Simulation summary

r2SCAN meta-GGA run on orthorhombic PtGe2 in Pnnm, orthorhombic finished: planar-surface αs = 50 %, plasmonic figure of merit −ε′/ε″ at 300 nm = 0.32, reflectance at 300 nm = 60 %, luminous transmittance in daylight (10 nm film) = 28 %, variation of reflectance R with polarisation at 300 nm = 14 points, principal plasma energy ratio ħω_p,mid/ħω_p,max = 0.75
HSE06 hybrid DFT run on hexagonal RbLiTe in P6_3/mmc, hexagonal finished: atomic volume = 34.2 Å³ per atom
DD-RSH-CAM with spin-orbit coupling run on CsCl-type RbH finished: calculated bandgap energy = 4.80 eV; vs experiment: RbH (Fm-3m): optical gap = 4.91 eV (at an unstated temperature, by optical transmission)
r2SCAN meta-GGA run on monoclinic Nd8Ti8O19Se9 in C2/m, monoclinic finished: atomic volume = 17.1 Å³ per atom
an independent-particle absorption spectrum (r2SCAN+rVV10, shifted to G0W0's gap) run on trigonal Al2TeO6 in P-31m, trigonal finished: V-number = 59.9, spread in the absorption edge across light polarizations = 0.60 eV, photovoltaic efficiency limit for an absorber thickness of 500 nm = 0.0 %, α(230 nm) = 6.27 per μm, birefringence value (Δn) at λ = 230 nm = 0.149, real refractive index (230 nm) = 2.05
HSE06 with spin-orbit coupling run on orthorhombic K2Sn2BiAs in Pmn2_1, orthorhombic finished: HSE06 conduction-band-edge Rashba constant = 2.01 eV Å, single-axis share of the spin texture at the conduction band minimum in HSE06 = 76 %, overall weight of one spin axis in the CB-edge spin texture with the HSE06 hybrid functional = 75 %, valence-band-edge valley splitting calculated with HSE06 = 0.000 meV, Eg^dir − Eg (HSE06+SOC) = 0.02 eV
PBEsol with the coupling to phonons run on orthorhombic LuBC in Cmcm, orthorhombic finished: γ = 1.53 mJ/(mol K²)
r2SCAN meta-GGA run on trigonal NaAsF6 in P312, trigonal finished: theoretical density = 3.30 g/cc, energy above the convex hull of competing phases = -181 meV per atom, energy of cohesion = 3.73 eV atom⁻¹
rev-vdW-DF2 run on tetragonal ordered Ba0.5Sr0.5IF in P4mm, tetragonal finished: net magnetic moment μ = 0.00 μ_B/atom
r2SCAN meta-GGA run on cubic TlZnF3 in Pm-3m, cubic finished: atomic volume = 14.0 Å³ per atom
r2SCAN+rVV10, for the best-conducting or the mean polarisation run on SrInN in P4/nmm, wavelength: 633, thickness: 10 finished: lowest plasmon energy (best-conducting or mean polarization) = 10.77 eV, threshold energy for interband transitions to give ε″ = 1 (most conductive or averaged polarisation) = 0.42 eV
r2SCAN meta-GGA run on cubic CuAl in Pm-3m, cubic finished: planar-surface αs = 24 %, plasmonic figure of merit −ε′/ε″ at 800 nm = 0.36, reflectance at 800 nm = 73 %, luminous transmittance in daylight (10 nm film) = 10 %, variation of reflectance R with polarisation at 800 nm = 0 points
G0W0 from r2SCAN run on SrZn2As2 in P-3m1, start: r²SCAN finished: minimum over k of Ec(k) − Ev(k) in r2SCAN-based G0W0 = 1.33 eV, energy difference between the lowest direct and fundamental quasiparticle gaps (G₀W₀, r²SCAN starting point) = 0.00 eV
anisotropic Eliashberg theory in r2SCAN run on hexagonal Sc2MoB6 in P6/mmm, hexagonal finished: Tc within anisotropic Migdal-Eliashberg theory at the r2SCAN level = 0.0 K
HSE06 hybrid DFT run on tetragonal AgHg2PBr2 in I-42d, tetragonal finished: calculated direct band gap = 1.87 eV
GGA-PBEsol run on ReO3-type ScF3 finished: formation energy = -3.97 eV atom⁻¹; vs experiment: formation enthalpy = -1629.2 kJ/mol (298 K)
r2SCAN meta-GGA run on trigonal Rb2Pt2Sn in P-3m1, trigonal finished: net magnetic moment μ = 0.00 μ_B/atom
r2SCAN meta-GGA run on hexagonal LiCdGa in P6_3/mmc, hexagonal finished: formation energy = -0.19 eV atom⁻¹
r2SCAN+rVV10 run on hexagonal TiRhGa in P6_3/mmc, hexagonal finished: net magnetic moment μ = 0.00 μ_B/atom
r2SCAN meta-GGA run on orthorhombic Ho2AlSi2 in Immm, orthorhombic finished: theoretical density = 6.89 g/cc, DOS(EF) = 0.43 per eV per atom
an optimally tuned hybrid (PBE-based, with a spin-orbit correction) run on rutile SnO2 in P42/mnm finished: calculated Eg,dir − Eg,fund (OT hybrid functional) = 0.00 eV
HSE06 hybrid DFT run on tetragonal CsAsO2 in I-4, tetragonal finished: calculated bandgap energy = 4.67 eV
r2SCAN+rVV10 run on hexagonal NaAuTe in P6_3/mmc, hexagonal finished: plasmonic figure of merit −ε′/ε″ at 633 nm = 0.00, reflectance at 633 nm = 27 %, luminous transmittance in daylight (10 nm film) = 59 %, variation of reflectance R with polarisation at 633 nm = 9 points, mean imaginary relative permittivity ε″ due to interband transitions in the 800–2500 nm range = 8.3, ⟨σ_abs⟩/V over the 700–1350 nm band for a small sphere in H₂O = 4.5 μm² per μm³
r2SCAN+rVV10 run on cubic Mg3MnSe4 in P-43m, cubic finished: calculated bandgap energy = 2.82 eV
DD-r2SCANH with spin-orbit coupling run on monoclinic KLiMoO4 in Cc, monoclinic finished: offset of the lowest direct gap above the band gap computed with DD-r²SCANH = 0.02 eV
r2SCAN+rVV10 run on orthorhombic KPbClF2 in Cmcm, orthorhombic finished: theoretical density = 5.13 g/cc, energy of cohesion = 3.89 eV atom⁻¹
phonons alone in r2SCAN, at 300 K run on cubic Ti3AlH in Pm-3m, cubic finished: electron mean free path λ at 300 K (r2SCAN) = 2.6 nm
PBEsol, fully quasi-harmonic run on cubic PrB6 in Pm-3m, cubic finished: mean linear thermal expansion coefficient at 300 K (full QHA, PBEsol) = 6.8 ×10⁻⁶ K⁻¹; vs experiment: linear thermal expansion coefficient = 7.5 10⁻⁶/K (CaB6 type)
r2SCAN+rVV10 with independent particles and HSE06's gap run on trigonal MgGa2Se4 in P-3m1, trigonal finished: ion-clamped dielectric constant within the independent-particle approximation (IPA) = 6.44, spread in the absorption edge across light polarizations = 0.11 eV, photovoltaic efficiency limit for an absorber thickness of 500 nm = 18.9 %, α(589 nm) = 0.78 per μm
r2SCAN+rVV10, averaged at 300 K run on tetragonal SrLaCrS4 in I4mm, tetragonal finished: ⟨mh*⟩ = 1.66 m0
r2SCAN meta-GGA run on K3VO4 in I-42m (remark: without LO-TO splitting) finished: highest Γ-point phonon frequency = 830 cm-1
r2SCAN, for the best-conducting or the mean polarisation run on cubic Th7P8 in Fm-3m, cubic (remark: above a zero of ε1 at 1.23 eV that is too damped to count) finished: lowest plasmon energy (best-conducting or mean polarization) = 12.32 eV